At the DFT (r2SCAN) level, K2AgMnBr6 (potassium silver manganese bromide) (space group C2/m) (without spin polarization) shows an a-axis length of 12.62 Å, a b lattice parameter of 7.295 Å, a lattice constant c of 7.556 Å, a mass per unit volume of 4.233 g cm⁻³ and an average distance from each atom to its closest neighbor of 2.660 Å. According to DFT (r2SCAN), Sn2Ge3Si3 (space group Amm2) has an a-axis length of 4.107 Å, a b lattice parameter of 8.193 Å, a lattice constant c of 11.67 Å, a mass per unit volume of 4.564 g cm⁻³ and an average distance from each atom to its closest neighbor of 2.481 Å. As measured, CuRh2Se4 (Fd-3m) has a = 10.264 Å (cubic spinel, 300 K, powder XRD). At the DFT (r2SCAN) level, selenospinel CuRh2Se4 shows an a-axis length of 10.31 Å, a mass per unit volume of 7.099 g cm⁻³, an average distance from each atom to its closest neighbor of 2.420 Å, a minimum first-shell coordination distance d_min of Rh of 2.487 Å and a longest Rh bond length in the first coordination shell of 2.487 Å. At the DFT (r2SCAN) level, the Y-Ni-Al-Tl compound Y2Ni6AlTl3 (space group C2/m) shows an a-axis length of 10.19 Å, a b lattice parameter of 8.362 Å, a lattice constant c of 5.635 Å, a mass per unit volume of 9.497 g cm⁻³, an average distance from each atom to its closest neighbor of 2.541 Å and an angle between the a and c axes of the conventional cell of 121.6 degrees. Experimentally, PuRu3C (Pm-3m) has a = 4.136 Å (polycrystal, X-ray diffraction). According to DFT (PBEsol), PuRu3C (plutonium ruthenium carbide) (space group Pm-3m) has an a-axis length of 4.107 Å, a mass per unit volume of 13.41 g cm⁻³ and an average distance from each atom to its closest neighbor of 2.224 Å. At the DFT (PBEsol) level, CaSrTi2O6 (calcium strontium titanium oxide) (space group I-42m) (P = 4 GPa) shows an a-axis length of 5.369 Å, a lattice constant c of 7.775 Å, a mass per unit volume of 4.733 g cm⁻³, an average distance from each atom to its closest neighbor of 2.045 Å and a Ca-site bond length averaged over the 12 nearest neighbours of 2.712 Å. According to hybrid DFT (HSE06), Ga2Al2B3As7 (space group R3m) ((0001) in-plane biaxial strain of +1.5%) has an a-axis length of 3.789 Å, a lattice constant c of 64.81 Å, a mass per unit volume of 4.637 g cm⁻³, an average distance from each atom to its closest neighbor of 2.238 Å, a minimum first-shell coordination distance d_min of As of 2.062 Å and a longest As bond length in the first coordination shell of 2.465 Å. According to DFT (r2SCAN), the Mg-Sc-Ti-Ni compound MgScTi4Ni6 (space group I4/mmm) has an a-axis length of 4.273 Å, a lattice constant c of 18.41 Å, a mass per unit volume of 6.055 g cm⁻³, an average distance from each atom to its closest neighbor of 2.549 Å, a minimum first-shell coordination distance d_min of Ni of 2.462 Å and a longest Ni bond length in the first coordination shell of 3.022 Å. In the lab, AgGaTe2 (I-42d) shows a = 6.301, c = 11.96 Å (chalcopyrite, 298 K) and a density of 6.05 g/cm³ (chalcopyrite, X-ray). According to DFT (r2SCAN), AgGaTe2 (silver gallium telluride) (space group I-42d) has an a-axis length of 6.356 Å, a lattice constant c of 12.14 Å, a mass per unit volume of 5.863 g cm⁻³ and an average distance from each atom to its closest neighbor of 2.678 Å. Measurements on CB4Cl6O (R3m) at ambient pressure find a = 11.15, c = 7.586 Å (292 K, diffraction). At the HSE06+D3 level, CB4Cl6O (space group R3m) (P = 4 GPa) shows an a-axis length of 10.32 Å, a lattice constant c of 6.972 Å, a mass per unit volume of 2.197 g cm⁻³, an average distance from each atom to its closest neighbor of 1.600 Å, a minimum first-shell coordination distance d_min of Cl of 1.731 Å and a longest Cl bond length in the first coordination shell of 1.736 Å. In the lab, VO2 (P42/mnm) shows a = 4.55 Å (C4 (rutile) type) and a density of 4.65 g/cm³ (tetragonal, theoretical density). According to DFT (r2SCAN), rutile VO2 (space group P42/mnm) has an a-axis length of 4.540 Å, a lattice constant c of 2.831 Å, a mass per unit volume of 4.722 g cm⁻³, an average distance from each atom to its closest neighbor of 1.910 Å, a minimum first-shell coordination distance d_min of O of 1.910 Å and a longest O bond length in the first coordination shell of 1.928 Å. According to DFT (PBEsol), the Fe-Co compound Fe3Co2 (space group P-3m1) ((0001) in-plane biaxial strain of -3%) has an a-axis length of 3.741 Å, a lattice constant c of 4.877 Å, a mass per unit volume of 8.019 g cm⁻³, an average distance from each atom to its closest neighbor of 2.319 Å, a minimum first-shell coordination distance d_min of Fe of 2.296 Å and a longest Fe bond length in the first coordination shell of 2.777 Å. At the DFT (r2SCAN) level, CrCo3S4 (chromium cobalt sulfide) (space group P-43m) shows an a-axis length of 5.083 Å, a mass per unit volume of 4.515 g cm⁻³, an average distance from each atom to its closest neighbor of 2.164 Å, a minimum first-shell coordination distance d_min of Co of 2.185 Å and a longest Co bond length in the first coordination shell of 2.185 Å. At the DFT (r2SCAN) level, Cs2CaMn2Te4 (space group C2/m) shows an a-axis length of 17.23 Å, a b lattice parameter of 4.566 Å, a lattice constant c of 9.014 Å, a mass per unit volume of 4.578 g cm⁻³, an average distance from each atom to its closest neighbor of 3.018 Å and an angle between the a and c axes of the conventional cell of 108.7 degrees. According to DFT (r2SCAN), the Ag-Zn-Al compound Ag2Zn3Al3 (space group R32) has an a-axis length of 7.093 Å, a lattice constant c of 8.692 Å, a mass per unit volume of 6.482 g cm⁻³ and an average distance from each atom to its closest neighbor of 2.580 Å. According to DFT (r2SCAN), the Rh-Li-Zn-Ga compound RhLiZnGa (space group Pm) (uniaxially strained by +0.75% along [001]) has an a-axis length of 4.933 Å, a b lattice parameter of 4.192 Å, a lattice constant c of 5.359 Å, a mass per unit volume of 7.396 g cm⁻³, an average distance from each atom to its closest neighbor of 2.472 Å and a minimum first-shell coordination distance d_min of Rh of 2.506 Å. At the DFT (PBEsol) level, Hf3Nb2C3N2 (space group I4/mmm) shows an a-axis length of 3.180 Å, a lattice constant c of 22.63 Å, a mass per unit volume of 11.40 g cm⁻³ and an average distance from each atom to its closest neighbor of 2.220 Å. Measurements on MoB2 (P6/mmm) find a = 3.05 Å (AlB2 (C32) type, boron-deficient, near 70 at.% B, X-ray diffraction) and a density of 7.8 g/cm³ (hexagonal). At the DFT (r2SCAN) level, AlB2-type MoB2 shows an a-axis length of 3.017 Å, a lattice constant c of 3.324 Å, a mass per unit volume of 7.451 g cm⁻³, an average distance from each atom to its closest neighbor of 1.964 Å, a minimum first-shell coordination distance d_min of Mo of 2.408 Å and a longest Mo bond length in the first coordination shell of 2.408 Å. At the hybrid DFT (HSE06) level, Ga4AlInN6 (space group R3) shows an a-axis length of 5.593 Å, a lattice constant c of 15.69 Å, a mass per unit volume of 5.915 g cm⁻³, an average distance from each atom to its closest neighbor of 1.937 Å, a minimum first-shell coordination distance d_min of Ga of 1.938 Å and a longest Ga bond length in the first coordination shell of 1.995 Å. According to hybrid DFT (HSE06), Rb2PdBrCl2I (space group Amm2) has an a-axis length of 4.582 Å, a b lattice parameter of 11.54 Å, a lattice constant c of 9.902 Å, a mass per unit volume of 3.521 g cm⁻³ and an average distance from each atom to its closest neighbor of 2.696 Å. According to hybrid DFT (HSE06), Zn3SnHg2S6 (space group P1) (-3.6% uniaxial strain along [100]) has an a-axis length of 6.484 Å, a b lattice parameter of 7.093 Å, a lattice constant c of 7.091 Å, a mass per unit volume of 5.329 g cm⁻³, an average distance from each atom to its closest neighbor of 2.406 Å and a minimum first-shell coordination distance d_min of Sn of 2.740 Å. When CuWO3F2 (P21/m) is measured, a = 5.223, b = 9.599, c = 3.67 Å (cell quoted from ICSD 60759, on the paper's own axes). According to DFT (r2SCAN), CuWO3F2 (space group P21/m) (P = 8 GPa) has an a-axis length of 3.651 Å, a b lattice parameter of 9.220 Å, a lattice constant c of 5.139 Å, a mass per unit volume of 6.723 g cm⁻³, an average distance from each atom to its closest neighbor of 1.844 Å and a minimum first-shell coordination distance d_min of O of 1.756 Å. At the DFT (r2SCAN) level, the Ta-Al-Ga compound Ta16AlGa (space group C2/m) (P = 5 GPa) shows an a-axis length of 10.21 Å, a b lattice parameter of 9.597 Å, a lattice constant c of 6.769 Å, a mass per unit volume of 15.87 g cm⁻³, an average distance from each atom to its closest neighbor of 2.808 Å and a minimum first-shell coordination distance d_min of Al of 2.810 Å. According to DFT (PBEsol), Ru2BC3 (space group Fmm2) has an a-axis length of 5.253 Å, a b lattice parameter of 9.300 Å, a lattice constant c of 8.528 Å, a mass per unit volume of 7.938 g cm⁻³ and an average distance from each atom to its closest neighbor of 1.727 Å. At the r2SCAN+rVV10 level, W2CrSe4Te2 (space group P3m1) (-0.75% biaxial strain in the (0001) plane) shows an a-axis length of 3.326 Å, a lattice constant c of 20.85 Å, a mass per unit volume of 8.236 g cm⁻³, an average distance from each atom to its closest neighbor of 2.555 Å, a minimum first-shell coordination distance d_min of Cr of 2.589 Å and a longest Cr bond length in the first coordination shell of 2.589 Å. At the DFT (r2SCAN) level, MoWGe4 (molybdenum tungsten germanide) (space group Cmmm) (P = 8 GPa) shows an a-axis length of 4.634 Å, a b lattice parameter of 8.084 Å, a lattice constant c of 4.636 Å, a mass per unit volume of 10.91 g cm⁻³, an average distance from each atom to its closest neighbor of 2.643 Å and a minimum first-shell coordination distance d_min of W of 2.664 Å. According to DFT (r2SCAN), Ca4Mn3Zn (space group Pmm2) (at 1.5 GPa) has an a-axis length of 3.947 Å, a b lattice parameter of 4.581 Å, a lattice constant c of 11.65 Å, a mass per unit volume of 3.078 g cm⁻³, an average distance from each atom to its closest neighbor of 2.922 Å and a minimum first-shell coordination distance d_min of Zn of 2.662 Å. According to DFT (r2SCAN), the Nb-V-Ru-Zn compound NbVRu4Zn2 (space group P4/mmm) (uniaxially strained by -0.5% along [110]) has an a-axis length of 3.067 Å, a lattice constant c of 11.87 Å, a mass per unit volume of 10.10 g cm⁻³, an average distance from each atom to its closest neighbor of 2.614 Å, a minimum first-shell coordination distance d_min of Nb of 2.658 Å and a longest Nb bond length in the first coordination shell of 2.668 Å. According to hybrid DFT (HSE06), Ga3Al5PAs7 (space group R3m) (at 3 GPa) has an a-axis length of 3.946 Å, a lattice constant c of 77.30 Å, a mass per unit volume of 4.298 g cm⁻³, an average distance from each atom to its closest neighbor of 2.409 Å, a minimum first-shell coordination distance d_min of Ga of 2.347 Å and a longest Ga bond length in the first coordination shell of 2.429 Å. According to hybrid DFT (HSE06), CsSrCO3F (space group P-6m2) ((11-20) in-plane biaxial strain of -1%) has an a-axis length of 5.367 Å, a lattice constant c of 4.906 Å, a mass per unit volume of 4.029 g cm⁻³, an average distance from each atom to its closest neighbor of 1.869 Å, a minimum first-shell coordination distance d_min of Sr of 2.453 Å and a longest Sr bond length in the first coordination shell of 2.731 Å. Measurements on NO2 (Im-3) find a = 7.77 Å (NO2 type (C26), cubic) and a density of 1.979 g/cm³ (solid, 78 K). At the r2SCAN+D3(BJ) level, α-NO2 shows an a-axis length of 7.609 Å, a mass per unit volume of 2.081 g cm⁻³ and an average distance from each atom to its closest neighbor of 1.197 Å. At the DFT (r2SCAN) level, V8CrMo3 (space group C2/m) (+0.5% biaxial strain in the (100) plane) shows an a-axis length of 8.701 Å, a b lattice parameter of 6.069 Å, a lattice constant c of 6.612 Å, a mass per unit volume of 7.536 g cm⁻³, an average distance from each atom to its closest neighbor of 2.551 Å and a minimum first-shell coordination distance d_min of V of 2.525 Å.